According to HSE06, Al3 As2 P1 [Cm] has a theoretical widest gap near the Fermi level of 2.140 eV and a theoretical gap between filled and empty levels of 2.140 eV. At the PBE level, CdZnSSe [P3m1] shows a theoretical widest gap near the Fermi level of 0.653 eV and a theoretical gap between filled and empty levels of 0.653 eV. As measured, Cd0.5Zn0.5S0.5Se0.5 (wurtzite, P63mc) has a band gap of 2.45 eV (film, 300 K, optical transmission). At the PBEsol level, a neutral missing Se atom in antifluorite K2Se (calculated in a cell of 24 atoms) shows a theoretical widest gap near the Fermi level of 1.449 eV and a theoretical gap between filled and empty levels of 0.703 eV. At the PBE level, F substituting for O (site 4 of 5) in ordered W0.75Mo0.25O3 [Amm2] (substituted fraction x = 1/24) shows a theoretical widest gap near the Fermi level of 0.436 eV and a theoretical gap between filled and empty levels of 0.000 eV. At the HSE03 level, tausonite (SrTiO3) shows a theoretical widest gap near the Fermi level of 3.076 eV and a theoretical gap between filled and empty levels of 3.076 eV. Measurements on it find a band gap of 3.2 eV (powder, photoelectrochemical photocurrent spectrum). At the HSE06 level, a neutral missing Al atom (site 1 of 4) in ordered In0.2Al0.8Sb [Cm] (calculated in a cell of 30 atoms) (remark: doubtful) shows a theoretical widest gap near the Fermi level of 0.789 eV, a net spin moment of the cell of 0.005 μB and a largest spin moment on one atom of 0.004 μB. According to PBE+D3(BJ), P substituting for N (site 1 of 4) in Ga3AlN4 [P3m1] (1 in 16) has a theoretical widest gap near the Fermi level of 1.286 eV and a theoretical gap between filled and empty levels of 1.286 eV. Experiment gives Ga3AlN4 (alloy, P63mc) a band gap of 3.95 eV (film, 106 nm, 300 K, spectroscopic ellipsometry). At the mBJ level, Sr substituting for K in C2 Ca1 K2 O6 [R-3m] (with 25% strontium) (remark: doubtful) shows a theoretical widest gap near the Fermi level of 2.848 eV. At the r²SCAN+rVV10 level, neutral interstitial Pb in Br2 Pb1 [P3m1] (calculated in a cell of 36 atoms) shows a theoretical widest gap near the Fermi level of 1.765 eV and a theoretical gap between filled and empty levels of 0.908 eV. In the lab, undoped Br2 Pb1 (Pnma) shows an optical gap of 3.93 eV (8 K, two-photon excitation spectroscopy). According to LDA, neutral interstitial Ba in Ba2 O6 Sn1 Zr1 [P4/mmm] (calculated in a cell of 30 atoms) has a theoretical widest gap near the Fermi level of 1.213 eV and a theoretical gap between filled and empty levels of 0.000 eV. In experiments on undoped BaZr0.5Sn0.5O3 (alloy, Pm-3m), the band gap is 4.2 eV (UV-vis diffuse reflectance at room temperature). According to PBE+D3, Si substituting for Ga (site 1 of 5) in Ga5 In1 N6 [P3m1] (substituted fraction x = 1/15) has a theoretical widest gap near the Fermi level of 0.435 eV and a theoretical gap between filled and empty levels of 0.000 eV. At the HSE06 level, a neutral Ti-on-Bi antisite (site 2 of 2) in Bi2 Mg1 O6 Ti1 [R3] (calculated in a cell of 30 atoms) shows a theoretical widest gap near the Fermi level of 2.211 eV, a theoretical gap between filled and empty levels of 1.008 eV, a net spin moment of the cell of 1 μB and a largest spin moment on one atom of 0.627 μB. At the PBE level, Cl substituting for O (next to 1 Sc and 2 Ta) in O4 Sc1 Ta1 [I-4m2] (substituted fraction x = 1/20) shows a theoretical widest gap near the Fermi level of 2.912 eV and a theoretical gap between filled and empty levels of 0.000 eV. According to r²SCAN, K substituting for Rb in C1 F3 O1 Rb1 [P21/c] (substituted fraction x = 1/8) has a theoretical widest gap near the Fermi level of 7.187 eV and a theoretical gap between filled and empty levels of 7.187 eV. According to GFN1-xTB (tight binding), Ge1 Si6 [Cm] has a theoretical widest gap near the Fermi level of 0.446 eV and a theoretical gap between filled and empty levels of 0.446 eV. According to r²SCAN, a neutral missing Zn atom in zincochromite (ZnCr2O4) (calculated in a cell of 28 atoms) (remark: not the ground state) has a theoretical widest gap near the Fermi level of 1.551 eV and a theoretical gap between filled and empty levels of 0.000 eV.